Calculated properties

Calculations on Al1 N5 Sc2 Y2 (space group C2/m, no. 12) with DFT-PBEsol yield a volume of 12.0 Å³ per atom. Calculations on C1 Ge2 O6 (space group C222, no. 21) (in the Si2CO6 lattice) with DFT-PBE (remark: doubtful) yield a hole mass (harmonic mean over directions) of 3.253 m_e. With DFT-PBEsol, we obtain for beta-TaRu a density of states within about 0.2 eV of the Fermi level of 1.488 states/eV per atom. Measurements on ZnS (wurtzite, P63mc) find a size of the birefringence of 0.004 (single crystal, at 1400 nm). Measurements on ZnS (zincblende, F-43m) find an electronic permittivity of 5.14 and a refractive index of 2.4 (300 K). Calculations on wurtzite ZnS (space group P63mc, no. 186) with PW91+U yield a mean electronic relative permittivity of 5.451, a long-wavelength refractive index (mean over directions) of 2.335 and a birefringence (extraordinary less ordinary index) of 0.022. With SCAN, we obtain for Mg1 S3 (space group P-421m, no. 113) a hole mass (harmonic mean over directions) of 0.722 m_e. Calculations on Fe2 Mn3 Pt3 (space group P4mm, no. 99) with MACE-MPA-0 (machine-learned potential) yield a volume of 13.6 Å³ per atom. As measured, ZrO2 (P21/c) has a volume of 11.70 Å³/atom (diffraction). Calculations on cotunnite-type ZrO2 (space group Pnma, no. 62) with DFT-r2SCAN yield a volume of 10.1 Å³ per atom. With DFT-PBE, we obtain for Be2 Se2 Te3 Zn3 (space group R3m, no. 160) an elastic Debye temperature of 266.0 K.